DFT results

Crystal & Symmetry & Functional & Average volume per atom [Å3/atom] & experiment \\
\hline
Pt3Ga & #166 & AM05 & 14.6 & Pt3Ga (P4/mbm): volume 14.76 Å³/atom (diffraction) \\
SnPb4Si3 & #38 & GGA-PBEsol & 31.2 & - \\
Ge3Si & #160 & MACE-MPA-0 (machine-learned potential) & 22.5 & - \\
TiTaB2 & #38 & vdW-DF-cx & 10.8 & - \\